formula, case, theory, volume per atom [Å³/atom], observed
antiperovskite Ca3SnO, -4.5% uniaxial deformation along [111], r2SCAN, 22, unstrained Ca3SnO (Pm-3m): volume 22.59 Å³/atom (diffraction)